At the PBE+D3 level, a neutral Ag interstitial in Li3Ag3Cl5Br (P3m1) (36-atom cell, from the pure elements) (remark: doubtful: it includes the strain energy of another functional's geometry) shows an E_f of 2.5 eV.
At the optB88-vdW level, monoclinic ordered ScGa0.5Al0.5O3 (No. 8) (remark: doubtful: it includes the strain energy of another functional's geometry) shows an enthalpy of formation of -3.2 eV atom⁻¹.
According to r²SCAN, a 2D sheet of ordered In0.5Ga0.5Se has an ionization potential of 5.6 eV.
At the LDA level, monoclinic Al4TaTi(1 0 0) surface (No. 10) (film 6.0 angstroms in thickness) shows a WF of 4.4 eV.
At the LDA level, monoclinic ZrO2(0 0 1) surface (film 8.0 angstroms in thickness) (remark: doubtful: it includes the strain energy of another functional's geometry) shows a surface energy of 1.7 J m⁻². When ZrO2 (monoclinic, P21/c) is measured, the mean surface energy is 1.9 J/m² (surface enthalpy, derived from experimental data).
At the LDA level, the (100) surface of ZrTiSi2 (Pmn21) (5.6 Å film) shows a WF of 4.1 eV.
According to GGA-PBEsol, a neutral vacant As site in monoclinic In3AsSb2 (No. 8) (+2.25% biaxial strain in the (001) plane, 30-atom supercell) has an average outward breathing displacement of the defect's nearest neighbours of -0.192 Å and a displacement d_max of the most displaced host atom of 0.494 Å.
At the PBE0@PBE level, tetragonal SiO2(1 1 0) surface (No. 82) (film 18.8 angstroms in thickness) shows a calculated direct band gap of 6.454 eV. As measured, bulk SiO2 (P42/mnm) has an optical gap of 8.75 eV (single crystal, 290 K, optical absorption threshold).
At the GGA-PBE level, Ni-site Cu (site 1 of 3) in monoclinic Ni5FeO6 (No. 12) (1 in every 10 substituted) (remark: not the ground state) shows an a of 15.72 Å, a lattice constant b of 2.972 Å, a c-axis length of 5.238 Å, a mean distance between the dopant and its 6 nearest neighbours of 2.190 Å and a relative change in volume per atom of 0.155 %.
According to GFN1-xTB (tight binding), S-site As in trigonal MoNbSSe3 (No. 156) (1 in every 4 substituted) (remark: doubtful: it relaxed to a cell whose proportions differ from the given one's by over 8%) has a density of electronic states g(E) within roughly 0.4 eV on either side of the Fermi level of 0.582 states/eV per atom.
At the GGA-PBEsol level, O substituting for N (next to 6 Ti) in Ti3InN4 (Pm-3m) (1 in 16) shows a density of electronic states g(E) within roughly 0.4 eV on either side of the Fermi level of 0.390 states/eV per atom.
According to r²SCAN, tetragonal SnSb(1 0 0) surface (No. 119) (film 5.9 angstroms in thickness) has a density of electronic states g(E) within roughly 0.2 eV on either side of the Fermi level of 0.452 states/eV per atom.
According to GGA-PBE, hcp Gd (No. 194) has a calculated bandgap of 0.0 eV. When Gd (P63/mmc) is measured, the band gap is 0 eV (α, a metal, no gap).
According to GGA-PBE, the (100) surface of rutile VO2 (P42/mnm) (9.2 Å film) has a WF of 5.8 eV. When VO2 (P21/c) is measured, the work function is 4.81 eV.
According to r²SCAN, rhombohedral ordered CdS0.25Se0.25Te0.5 (No. 160) has a directionally averaged hole effective mass (harmonic mean) of 0.232 m0.
At the GGA-PBEsol level, Cd-site Ga in monoclinic ordered CdAs0.5P1.5 (No. 5) (1 in every 8 substituted) shows a substitutional energy of 0.4 eV.
According to HSE06@PBE, tetragonal InKTe2(1 0 1) surface (No. 140) (film 5.7 angstroms in thickness) has a CBM depth below vacuum of 2.4 eV.
At the LDA level, hexagonal CoRh(11-20) surface (No. 187) (film 6.5 angstroms in thickness) (remark: doubtful: it includes the strain energy of another functional's geometry) shows a surface energy of 3.2 J m⁻².
At the PET-MAD-S 1.6 (machine-learned potential) level, orthorhombic ordered Hf0.2Ti0.8N(0 0 1) surface (No. 71) (film 22.9 angstroms in thickness) shows a surface energy of 3.0 J m⁻².
At the GGA-PBEsol level, orthorhombic Mo2Ti(0 0 1) surface (No. 69) (film 6.6 angstroms in thickness) shows a calculated bandgap of 0.0 eV.
According to rev-vdW-DF2, NbW3S4Se4 (Cm) has a cell volume per atom of 20 Å^3/atom.
At the SevenNet-0+D3(BJ) (machine-learned potential) level, monoclinic GaTe (No. 12) shows an enthalpy of formation of -0.3 eV atom⁻¹. In experiments on GaTe (C2/m), the formation enthalpy is -78 kJ/mol (298 K, calorimetry).
At the r²SCAN level, tetragonal Cu6Ca2P5 (No. 139) shows a density of electronic states g(E) within roughly 0.4 eV on either side of the Fermi level of 0.188 states/eV per atom.
According to LDA, alpha-SnO (No. 129) (remark: doubtful: so small a gap may close between the k-points) has a calculated bandgap of 0.0 eV. Experimentally, it has a band gap of 0.7 eV (indirect, approximate).